Computed values

| crystal | space group | case | functional | remark | result | expt. |
|---|---|---|---|---|---|---|
| In4Se5S3 | Cm | ordering with Cm symmetry, 33% of pairs unlike | DD-RSH-CAM | - | theoretical smallest direct gap 1.152 eV | - |
| BaCaHf2O6 | Fm-3m | at the lattice parameters of BaSrHf2O6 | HSE06 | - | theoretical smallest direct gap 5.224 eV | - |
| CuAuAl2S4 | I-4 | at 2 GPa | HSE06 | - | theoretical smallest direct gap 2.658 eV; hole effective mass (harmonic mean over directions) 0.929 m0 | - |
| Ag2AlGaTe4 | I-4 | - | HSE06@PBE | - | theoretical smallest direct gap 1.497 eV | - |
| AgIn3As2Te2 | P-4m2 | shear strain of +1.5% between the [001] and [100] directions | HSE06 | doubtful: the gap is so narrow that the bands may be crossed or inverted | theoretical smallest direct gap 0.096 eV | - |
| PbHg2S3 | P3m1 | at the lattice parameters of PbCd2S3 | HSE06 | - | theoretical smallest direct gap 1.347 eV | - |
| HfSnO4 | P-4m2 | - | GW (G₀W₀@PBE) | - | theoretical smallest direct gap 3.409 eV | - |
| CsKTeSe | P3m1 | - | sX-LDA | - | theoretical smallest direct gap 1.427 eV; hole effective mass (harmonic mean over directions) 1.575 m0 | - |
| BaSrScSbO6 | R3 | - | QSGW | - | theoretical smallest direct gap 7.136 eV | - |
| SrCaSe4 | P4/nbm | - | HSE12s | - | theoretical smallest direct gap 2.225 eV; median energy of optical transitions 5.936 eV | - |
| rhombohedral As2Te3 | - | under uniaxial strain of +1.6% in the [0001] direction | HSE06+D3 | - | theoretical smallest direct gap 0.519 eV | unstrained As2Te3 (C2/m): band gap = 1.0 eV (298 K) |
| SrMg3PbN4 | Cm | - | HSE06 | - | theoretical smallest direct gap 1.359 eV | - |
| C2N4O4Te3 | C2/c | uniaxial strain ∥ [010]: +2.4%, transverse dimensions constant | TM | - | theoretical smallest direct gap 0.889 eV | - |
| BaCu2Se2 | Pnma | +3% biaxial strain in the (001) plane | M06-HF | - | theoretical smallest direct gap 7.055 eV; median energy of optical transitions 11.52 eV | unstrained BaCu2Se2 (Pnma): band gap = 1.63 eV (diffuse reflectance) |
| Ti2PtNiGe2 | R3m | - | HSE06 | - | theoretical smallest direct gap 1.694 eV; hole effective mass (harmonic mean over directions) 0.814 m0 | - |
| HgBe2SeTe2 | C222 | - | HSE06 | doubtful | theoretical smallest direct gap 1.177 eV | - |